1. yttrium oxide (C2/m): r²SCAN harmonic average of the effective mass of holes over crystal directions 0.950 m0, shear modulus (VRH average) 51.74 GPa, isotropic Young's modulus in the Voigt–Reuss–Hill (VRH) scheme 139.3 GPa, elastic stiffness constant C11 261.6 GPa, elastic stiffness constant C12 148.7 GPa, elastic stiffness constant C13 100.6 GPa; vs experiment: Y2O3 (Ia-3): shear modulus = 69.6 GPa (ceramic, 298 K, extrapolated to zero porosity); Y2O3 (bixbyite, Ia-3): Young's modulus = 175 GPa
2. Ca3CoMnO6 (R-3c), neutral Co vacancy, 44-atom cell, from the pure elements: r²SCAN (remark: doubtful: the run may have ended in a false, metastable or unconverged electronic or spin state) defect formation enthalpy ΔHf 1.02 eV
3. NTiV(11-20) surface (P3m1), 4.3 Å film: HSE06 work function φ 3.29 eV
4. Mg4Sn3 (Immm), (001) surface, 11.3 Å film: HSE06 work function φ 3.42 eV
5. Ag3LaZn2 (P6/mmm), neutral V_Zn defect, 36-atom cell, from the pure elements: LDA (remark: doubtful: it includes the strain energy of another functional's geometry) defect formation enthalpy ΔHf 1.26 eV
6. Mo2Ta3W2(001) surface (P-1), 11.9 Å film: r²SCAN ⟨dNN⟩ 2.665 Å, vertical distance between the film's topmost and bottommost nuclei 10.69 Å, separation of the closest pair of atoms 2.578 Å
7. SnSr2, (001) film, about 10 Å thick: GGA-PBEsol electron affinity 2.41 eV
8. Ir3MgV2 (P4/mmm): r²SCAN calculated bandgap energy 0.00 eV
9. thallium hexafluoroarsenate(11-20) surface (R-3), 7.6 Å film: r²SCAN electron affinity 3.56 eV
10. BiPSc2(11-20) surface (R3m), 7.4 Å film: GGA-PBEsol (remark: doubtful: this method may have relaxed the cell to another structure than the given one) N(E) within ~0.2 eV of EF 0.620 states/eV per atom
11. C2Ge4Si5Sn (P3m1), neutral V_Ge defect (site 2 of 4), 36-atom cell, from the pure elements: r2SCAN+SOC defect formation enthalpy ΔHf 2.83 eV
12. AlGaPt4Sc6 (C2/m): r²SCAN N(E) within ~0.4 eV of EF 0.549 states/eV per atom, formation energy referenced to the Immm phases of Sc3Pt2Al and Sc3Pt2Ga 0.920 meV/atom
13. F6MgMo (C2/m), S_F defect (site 1 of 2), 1 in 24: EV93 (remark: doubtful) M_tot per cell 5.002 Bohr magnetons, highest spin moment of any atom 1.762 Bohr magnetons
14. VTaO4 (P21/c), (001) surface, 5.0 Å film: HSE06 highest spin moment of any atom 1.583 Bohr magnetons
15. ordered Sr0.5Ca0.5Ga(010) surface (Amm2), 6.2 Å film: r²SCAN N(E) within ~0.2 eV of EF 0.406 states/eV per atom
16. Mn3CuAl4 (P4/mmm), neutral Mn vacancy (site 2 of 2), 32-atom cell, from the pure elements: PET-OMat-S (machine-learned potential) defect formation enthalpy ΔHf 1.27 eV
17. GeIrLa, (001) film, about 10 Å thick (on the ordered crystal's own axes), with Sc for the outermost La: HSE06 calculated bandgap energy 0.00 eV
18. C2BiO3 (C2/m): r2SCAN+D3(BJ) unit-cell edge length a 9.710 Å, cell length b 7.911 Å, lattice constant c 4.311 Å
19. tetragonal diplatinum silicide: HSEsol cell volume per atom 15.0 Å^3/atom; vs experiment: volume = 15.49 Å³/atom (diffraction)
20. Br2O2Pb4S (C2/m), sheet, 1 layer: HSE12+SOC calculated bandgap energy 2.51 eV
21. Heusler ScPd2Sn (Fm-3m), (110) surface, 6.9 Å film: HSE06 work function φ 3.96 eV
22. Hf2N3Sc(10-10) surface (P-3m1), 13.7 Å film: SOGGA N(E) within ~0.2 eV of EF 0.304 states/eV per atom
23. SrTe2(100) surface (I4/mcm), 3.5 Å film: HSE06 calculated smallest direct gap 1.584 eV
24. AuSn2Bi (R-3m): PET-OMat-S (machine-learned potential) shear modulus (VRH average) 20.46 GPa, isotropic Young's modulus in the Voigt–Reuss–Hill (VRH) scheme 54.57 GPa, elastic stiffness constant C11 86.19 GPa, elastic stiffness constant C12 44.48 GPa, elastic stiffness constant C13 36.89 GPa, elastic stiffness constant C33 83.31 GPa